First-principles data

| Crystal | Symmetry | Theory | V/N [Å³ per atom] | experiment |
|---|---|---|---|---|
| Sc4Mo4B3C3 | P-1, No. 2 | GGA-PBEsol | 13 | - |
| YRuSi | Pnma, No. 62 | PET-OMat-S (machine-learned potential) | 18 | - |
| LiMgLa2Rh2Si4 | C222 | HSE06 hybrid DFT | 18 | - |
| Sc6Te3S2 | C2, No. 5 | optB88-vdW | 24 | - |
| Ti2TaP | Cmcm, No. 63 | N12 | 15 | - |
| RuCoNi | I4mm, No. 107 | GGA-PBEsol | 11 | - |
| Ta6RhSb | P-4m2, No. 115 | HSE06 hybrid DFT | 18 | - |
| La2Rh3Zn | P63/mmc, No. 194 | GGA-PBEsol | 18 | - |
| Ni2ZnSn2Pb2 | Cm | r²SCAN+rVV10 | 20 | - |
| CuCd2InS4 | Fmm2, No. 42 | SevenNet-l3i5 (machine-learned potential) | 24 | - |
| Co2PdAl3 | P4/mmm, No. 123 | SevenNet-l3i5 (machine-learned potential) | 13 | - |
| tetragonal CsAuI3 | I4/mmm, No. 139 | r2SCAN meta-GGA | 43 | volume = 41.49 Å³/atom (297 K, diffraction) |
| MnFe3Ni6 | P21/m, No. 11 | PET-OMat-S (machine-learned potential) | 11 | - |
| Ag2In3Sn3 | C222, No. 21 | r2SCAN meta-GGA | 24 | - |
| chromium | Im-3m, No. 229 | GGA-PBEsol | 11 | volume = 11.99 Å³/atom (diffraction) |
| irarsite (IrAsS) | P213, No. 198 | HSE06 hybrid DFT | 16 | - |
| MgLaZn2In | I-4m2, No. 119 | PET-MAD-S 1.6 (machine-learned potential) | 22 | - |
| HfZrO | P3m1, No. 156 | GGA-PBEsol | 15 | - |
| W2MoSeS3Te2 | Cm, No. 8 | PET-OMAD-S+D3(BJ) (machine-learned potential) | 19 | - |
| stage-1 LiC6 | - | GGA-PBEsol | 8 | - |
| W2Ga2Al7 | C2/m | GGA-PBEsol | 16 | - |
| KO | Cmce | r2SCAN meta-GGA | 19 | volume = 19.10 Å³/atom (diffraction) |
| Sc2Mn3Zn4 | Fmmm | r²SCAN+rVV10 | 14 | - |
| Ti8Pd2CoCu | C2/m, No. 12 | EAM (force field) | 16 | - |
| MnPtS2O8 | C2/m | PET-OMat-S (machine-learned potential) | 13 | - |
| ScHfAu4 | P4/mmm | r²SCAN+D3(BJ) | 18 | - |
| HfSeTe | C2/m, No. 12 | r²SCAN+D3(BJ) | 28 | - |
| Ca2Y2Au3 | R-3m, No. 166 | GGA-PBEsol | 25 | - |
| Nb4SnSe8 | F-43m | PET-OMAD-S (machine-learned potential) | 22 | - |
| Ta6PdRhPt4 | I4/mmm | HSE06 hybrid DFT | 16 | - |
| ScAuAgGa | F-43m, No. 216 | r2SCAN meta-GGA | 18 | - |
| CaGa2B2O7 | R-3c, No. 167 | MACE-MPA-0 (machine-learned potential) | 14 | - |